First-principles data

At the hybrid DFT (HSE06) level, the (100) surface of BaHCl [P4/nmm] (11.1 Å film) shows a calculated band gap Eg of 4.4 eV.
At the DFT (PBE) level, NaLiMnTa3O8 [R3m] shows a calculated band gap Eg of 0.2 eV.
According to DFT (r2SCAN), KNaPdH4 [I-4m2] has a calculated band gap Eg of 2.7 eV.
At the DFT (r2SCAN) level, C-site B (B_C) in HfZrC2 [R-3m] (1 in 14) shows a ΔE_sub of 1.4 eV.
According to DFT (PBEsol), Sn-site Ta (Ta_Sn) in SnOS [P213] (1 in 8) has a ΔE_sub of -3.2 eV.
According to SCAN, an atomically thin sheet of Al3In3Se4S2 (remark: doubtful: it includes the strain energy of another functional's geometry) has a mixing energy relative to isostructural In3Se2S and Al3Se2S sheets of -11.46 meV atom⁻¹.
At the DFT (r2SCAN) level, the PdSn4 (110) surface [Ccce] (11.2 Å film) shows an average nearest-neighbor distance of 2.722 angstrom, a height difference between the highest and lowest nuclei in the film of 10.23 angstrom and a minimum distance between any two atoms of 2.690 angstrom.
According to PET-MAD-S 1.6 (machine-learned potential), the (11-20) surface of GaBAsSb [R3m] (3.8 Å film) has a surface energy σ of 0.7 J/m^2.
At the DFT (PBE) level, the Zr4C3N (11-20) surface [R-3m] (6.6 Å film) shows an average nearest-neighbor distance of 2.159 angstrom, a height difference between the highest and lowest nuclei in the film of 4.770 angstrom and a minimum distance between any two atoms of 2.127 angstrom.
In experiments on undoped Si3N4 (amorphous), the band gap is 5.0 eV (stoichiometric). According to HSEsol, the neutral N vacancy (V_N) (site 2 of 2) in β-silicon nitride (28-atom cell) (remark: doubtful) has a calculated largest Eg near the Fermi energy of 1.994 eV, a net μ_spin per cell of 0.000 Bohr magnetons and a maximum local spin moment of 0.000 Bohr magnetons.
Measurements on P3N5 (Imm2) find a = 2.617 Å (powder, synchrotron XRD, on the paper's own axes) and a density of 3.65 g/cm³ (γ). According to DFT (r2SCAN), gamma-P3N5 [Imm2] has an a of 2.611 angstrom, a unit-cell edge length b of 12.90 angstrom, a unit cell dimension c of 4.420 angstrom, a density of 3.635 g/cc, an average nearest-neighbor distance of 1.658 angstrom and a minimum distance between any two atoms of 1.569 angstrom.
At the DFT (r2SCAN) level, S-site Cl (Cl_S) (site 2 of 6) in NbMoS3Se [P3m1] (16.7% Cl) shows a DOS near EF (about ±0.4 eV) of 0.553 states/eV per atom.
According to PBE+D3(BJ), a sheet of tetradymite (Bi2Te2S) [R-3m] (1 layer) has a cleavage energy Ecl of 0.4 J/m^2.
When NiGe (Pnma) is measured, a = 5.381, b = 3.428, c = 5.811 Å (on the paper's own axes). According to DFT (PBEsol), MnP-type nickel germanide has an a of 5.325 angstrom, a unit-cell edge length b of 3.433 angstrom, a unit cell dimension c of 5.740 angstrom, a density of 8.313 g/cc, an average nearest-neighbor distance of 2.324 angstrom and a minimum distance between any two atoms of 2.324 angstrom.
In the lab, LaAlO3 (R-3c) shows a bulk modulus of 177 GPa (rhombohedral perovskite, XRD). At the SevenNet-0 (machine-learned potential) level, rhombohedral perovskite LAO shows a bulk elastic modulus of 173 GPa.
According to PBEsol+D3, an atomically thin sheet of In4Se3S [C2/m] (2 layers) has a cleavage energy Ecl of 0.4 J/m^2.